{"formula": "LiO4ScZn2", "sg": "I-42m", "xc": "AM05", "V/N [Å³ per atom]": 12}
{"formula": "BaCuGaSi2", "sg": "I-4m2", "xc": "r2SCAN", "V/N [Å³ per atom]": 20}
{"formula": "Ca2CuSr", "sg": "P4mm", "xc": "LDA", "V/N [Å³ per atom]": 31}
{"formula": "BaIr", "sg": "R-3m", "xc": "SevenNet-0 (machine-learned potential)", "V/N [Å³ per atom]": 37}
{"formula": "Li3PSSe3", "sg": "Cm", "xc": "MACE-MPA-0 (machine-learned potential)", "V/N [Å³ per atom]": 23}
{"formula": "Li2O4PTl", "sg": "I-42m", "xc": "HSE06", "V/N [Å³ per atom]": 13}
{"formula": "AlBCd4Ir4", "sg": "C2/m", "xc": "PET-OMAD-S (machine-learned potential)", "V/N [Å³ per atom]": 16}
{"formula": "CSi5", "sg": "P3m1", "case": "under 2 GPa pressure", "xc": "PBEsol", "V/N [Å³ per atom]": 16}
{"formula": "Bi2CaO6Zr", "sg": "R3", "case": "under 6 GPa pressure", "xc": "PET-OMat-S+D3(BJ) (machine-learned potential)", "V/N [Å³ per atom]": 14}
{"formula": "Al6As5P", "sg": "C222", "case": "(001) plane strained biaxially by +1.5%", "xc": "OFR2", "V/N [Å³ per atom]": 23}
{"formula": "Ag3InSb2", "sg": "I4/mmm", "xc": "PBEsol", "V/N [Å³ per atom]": 23}
{"formula": "O5TaV", "sg": "P-1", "xc": "PBE0", "V/N [Å³ per atom]": 11, "measured": "O5TaV (Pnma): volume = 16.19 Å³/atom (diffraction)"}
{"formula": "molybdenum monoarsenide", "sg": "P-6m2", "xc": "vdW-DF-cx", "V/N [Å³ per atom]": 16}
{"formula": "lithium indate", "sg": "R-3m", "xc": "TM", "V/N [Å³ per atom]": 11}
{"formula": "Cu2ZnSnSe4", "sg": "I-42m", "xc": "PBEsol", "V/N [Å³ per atom]": 23, "measured": "volume = 22.93 Å³/atom (diffraction)"}
{"formula": "B2NRh2Sr", "sg": "I4/mmm", "case": "under 2.5 GPa pressure", "xc": "HSE06", "V/N [Å³ per atom]": 12}